At the HSE06 level, Cs₂O₈IBr (I4̄m2, no. 119) shows a volume of 22 Å³/atom. At the PET-MAD-S 1.6+D3(BJ) (machine-learned potential) level, In₄TeS₃ (Pm, no. 6) shows a volume of 26 Å³/atom. Experimentally, BaIrO3 (Pm-3m) has a volume of 13.79 Å³/atom (diffraction). According to rVV10, BaIrO₃ (P6₃mc, no. 186) has a volume of 15 Å³/atom. At the r2SCAN+rVV10 level, W2Ru3Ni (P1) shows a volume of 14 Å³/atom. At the HSE06 level, Bi₃SbV₄O₁₆ (P2, no. 3) shows a volume of 13 Å³/atom. At the HSE06+D3(BJ) level, Ca₂HFBrCl (I2₁2₁2₁, no. 24) shows a volume of 17 Å³/atom. At the PBEsol level, BeCdSi₂P₄ (I4̄, no. 82) shows a volume of 19 Å³/atom. At the PET-MAD-S 1.6 (machine-learned potential) level, MgAgCu₂ (I4/mmm, no. 139) shows a volume of 14 Å³/atom.